Calculated properties

RPBE gives a B2 ScAl(1 1 0) slab in Pm-3m, no. 221 (11.8 Å slab) (remark: doubtful: it includes the strain energy of another functional's geometry) a γ_surf of 1.2 J/m^2. PET-MAD-S 1.6 (machine-learned potential) gives trigonal SnSi5C6 in P3m1, no. 156 a formation energy from the elements of -0.1 eV/atom. HSE06@PBE predicts that tetragonal NbNO in I4_1md, no. 109 has a calculated smallest valence-to-conduction band gap at the same k-point of 2.839 eV. Experimentally, NbNO (P21/c) has a band gap of 2.1 eV (film). GGA-PBEsol gives triclinic Pt5Au3Ag2 in P1, no. 1 a formation energy from the elements of 0.0 eV/atom. HSE06@PBE gives a 3C-silicon carbide(1 1 0) slab in F-43m, no. 216 (slab thickness 9.3 Å, H-passivated) an electron affinity of 2.7 eV. HSE06@PBE gives a sheet of In2SeS in R3m (1 layer) (remark: doubtful) an ionization potential of 6.6 eV. DFT-LDA gives a monoclinic Ag2CuSn(0 1 0) slab in P2_1/m, no. 11 (9.1 Å slab) (remark: doubtful: it includes the strain energy of another functional's geometry) a γ_surf of 1.1 J/m^2. GGA-PBE predicts that a rhombohedral GaAl3O6(11-20) slab in R-3, no. 148 (9.7 Å slab) (remark: doubtful: it includes the strain energy of another functional's geometry) has a γ_surf of 1.5 J/m^2. r²SCAN predicts that triclinic NbMoAs4 in P1, no. 1 has a lattice parameter along the a axis of 3.375 Å, a lattice constant b of 4.908 Å, a c-axis length of 7.045 Å, a density of 7.679 g/cm^3, an average nearest-neighbor distance of 2.588 Å and an average distance between Nb and its 11 nearest neighbours of 2.846 Å. GGA-PBE gives Cr substituting for Fe in LaFeSi in P4/nmm (1 in 8) a lattice parameter along the a axis of 4.103 Å, a c-axis length of 7.237 Å, a mean dopant–neighbour distance over the 4 closest atoms of 2.434 Å and a change in cell volume per atom of 0.827 %. GGA-PBE predicts that a neutral O vacancy (site 3 of 4) in monoclinic MgZnW2O8 in P2, no. 3 (24-atom supercell, elemental reference states) has a formation enthalpy of 5.9 eV. GGA-PBEsol predicts that a neutral Cd-on-Zn antisite (site 2 of 3) in trigonal CdZn3O4 in P3m1, no. 156 (32-atom supercell, elemental reference states) has a formation enthalpy of 1.1 eV. AM05 predicts that a trigonal AgCrTe2(11-20) slab in P-3m1, no. 164 (6.3 Å slab) has a total magnetic moment per atom of 0.8 μB per atom. GGA-PBEsol predicts that a tetragonal NbVO4(1 1 0) slab in I4_1md, no. 109 (4.7 Å slab) has an average nearest-neighbor distance of 1.851 Å, a slab thickness between the outermost nuclei of 4.450 Å and a smallest interatomic separation of 1.833 Å. WC predicts that hexagonal hafnium nitride in P6_3/mmc, no. 194 has a density of states N(E) averaged over approximately E_F ± 0.2 eV of 0.254 states/eV per atom. rev-vdW-DF2 predicts that rhombohedral GeBi2SeTe3 in R3m, no. 160 has an atomic volume of 30 Å^3/atom.